Calculated properties

rev-vdW-DF2 run on ScGe2SbTe5 (space group P3m1, #156) finished: cell volume per atom = 29.1 Å3/atom
SevenNet-l3i5 (machine-learned potential) run on Bi2Os2O7 (space group Fd-3m, #227), +1.5% biaxial strain in the (001) plane finished: cell volume per atom = 13.1 Å3/atom
PBE0@PBE run on Sr2ZrGeO6 (space group Amm2) finished: calculated band gap E_g = 4.84 eV
LDA run on Li2SbTaO6 (space group R3, #146) finished: cell volume per atom = 10.9 Å3/atom
LDA run on Ti2Ru4PtAl3 (space group R3m, #160), -1.5% uniaxial strain along [0001] finished: DOS near E_F (about ±0.2 eV) = 0.331 states/eV per atom, ΔE vs. the undeformed cell = 3.038 meV atom⁻¹, stress along the uniaxial loading direction (positive for tension) = -5.005 GPa
PBE run on CoAgGa (space group P3m1, #156), no spin finished: DOS near E_F (about ±0.4 eV) = 0.986 states/eV per atom, E − E(FM start) = 77.75 meV per Co atom
PET-OMAD-S (machine-learned potential) run on Zr2Ti3N5 (space group C2/m, #12), -0.75% biaxial strain in the (001) plane finished: ΔE vs. the undeformed cell = 1.751 meV atom⁻¹, average in-plane stress (tensile positive) = -3.652 GPa
r2SCAN+D3(BJ)-ATM run on barium aluminum niobate (Ba2AlNbO6) (space group P4/mmm, #123) (remark: without LO-TO splitting) finished: highest phonon wavenumber at q = 0 (without LO–TO splitting) = 691 cm-1
PBEsol run on Hf3ZrO8 (space group P-42m) finished: effective mass of electrons = 0.84 m_0
PBEsol run on InAlP2 (space group P3m1, #156), on the lattice of InGaP2 finished: hole effective mass (harmonic mean over directions) = 0.254 m_0
PBE run on LiAl3 (space group I4/mmm, #139) finished: elastic stiffness c13 = 40.80 GPa, elastic stiffness c33 = 101.5 GPa, elastic stiffness c44 = 32.43 GPa, polycrystalline Poisson's ratio ν (Hill average) = 0.261, polycrystalline P-wave velocity = 7.021 km/s, shear sound speed (polycrystalline) = 3.993 km/s
r2SCAN run on β-brass (CuZn), -2.4% biaxial strain in the (110) plane finished: DOS near E_F (about ±0.2 eV) = 0.230 states/eV per atom, Fermi velocity averaged over the Fermi surface = 13.62 10⁵ m/s, ΔE vs. the undeformed cell = 11.94 meV atom⁻¹, average in-plane stress (tensile positive) = -7.176 GPa
PET-OMat-S+D3(BJ) (machine-learned potential) run on tungsten disulfide (WS2) (space group P6_3/mmc, #194) finished: lowest zone-centre optic mode frequency (negative when imaginary) = 22.89 cm-1
PBE+D3(BJ) run on WMo2ReSe8 (space group P-6m2, #187) finished: a = 3.268 angstrom, unit cell dimension c = 25.34 angstrom, D_calc = 8.459 g cm⁻³, mean nearest-neighbour (NN) spacing = 2.527 angstrom, minimum distance from W to its nearest neighbors = 2.532 angstrom, maximum first-shell bond length around tungsten = 2.532 angstrom
PBE+U run on NaMnRuO4 (space group P4_322, #95) finished: a = 6.314 angstrom, unit cell dimension c = 8.598 angstrom
PBEsol run on tantalum pentoxide (Ta2O5) (space group Pmmn, #59), -1.5% biaxial strain in the (100) plane finished: a = 3.886 angstrom, unit-cell parameter b = 12.82 angstrom, unit cell dimension c = 3.810 angstrom, D_calc = 7.734 g cm⁻³, mean nearest-neighbour (NN) spacing = 1.925 angstrom, minimum distance from Ta to its nearest neighbors = 1.893 angstrom [expt.: unstrained Ta2O5 (α, tetragonal): density = 8.37 g/cm³]
SevenNet-0 (machine-learned potential) run on SiSn2GeO8 (space group Cmm2, #35) (remark: without LO-TO splitting) finished: highest phonon wavenumber at q = 0 (without LO–TO splitting) = 793 cm-1
LDA run on HgInGaSe4 (space group Aem2, #39) finished: cell volume per atom = 25.8 Å3/atom
rSCAN run on CuSbH4 (space group Cmmm, #65) finished: D(E_F) = 0.186 states/eV per atom
PBEsol run on Li2AgAl (space group F-43m) finished: cell volume per atom = 15.1 Å3/atom [expt.: volume = 16.00 Å³/atom (diffraction)]
PBEsol run on pyrochlore lutetium titanate finished: formation energy = -3.40 eV/atom
PBEsol run on rock-salt SiC (space group Fm-3m) finished: DOS near E_F (about ±0.2 eV) = 0.140 states/eV per atom, Fermi velocity averaged over the Fermi surface = 5.065 10⁵ m/s
PET-OMat-S+D3(BJ) (machine-learned potential) run on Al4Te2SeS (space group P3m1), -1.6% biaxial strain in the (0001) plane finished: ΔE vs. the undeformed cell = 4.174 meV atom⁻¹, average in-plane stress (tensile positive) = -1.603 GPa
optB88-vdW run on 1T-chromium disulfide finished: DOS near E_F (about ±0.2 eV) = 0.637 states/eV per atom, Fermi velocity averaged over the Fermi surface = 2.882 10⁵ m/s, near-E_F spin polarization = 81.62 %, max. atomic spin moment m_s = 2.325 μB
r2SCAN run on PbMg3S4 (space group R3m), at 4 GPa finished: effective mass of electrons = 0.79 m_0
rev-vdW-DF2 run on ZnPbO2 (space group P4mm, #99), -3% uniaxial strain along [100], other dimensions held finished: calculated band gap E_g = 1.33 eV
TPSS run on MnPtGa (space group P6_3/mmc, #194) finished: DOS near E_F (about ±0.2 eV) = 0.533 states/eV per atom, near-E_F spin polarization = -28.69 %, max. atomic spin moment m_s = 3.291 μB
r2SCAN run on Zn4InGaO7 (space group P63/mmc), -2.4% biaxial strain in the (0001) plane finished: effective mass of electrons = 0.21 m_0
MACE-MPA-0+D3(BJ) (machine-learned potential) run on orthorhombic perovskite strontium hafnate (space group Pnma, #62) finished: ΔE relative to Cmcm = -5.71 meV atom⁻¹
PBEsol run on C14 HfAl2 (space group P63/mmc), +1.6% biaxial strain in the (0001) plane finished: perpendicular strain ε_⊥ along the (0001) normal = -0.847 %
SevenNet-0 (machine-learned potential) run on CaPbPt3O8 (space group R3m, #160) finished: elastic stiffness c44 = 34.81 GPa, polycrystalline Poisson's ratio ν (Hill average) = 0.354, polycrystalline P-wave velocity = 4.402 km/s, shear sound speed (polycrystalline) = 2.095 km/s, Debye temperature Θ_D from the average sound velocity = 289.6 K
WC run on CoAg3 (space group Pmm2, #25) finished: total magnetic moment per atom = 0.42 Bohr magnetons per atom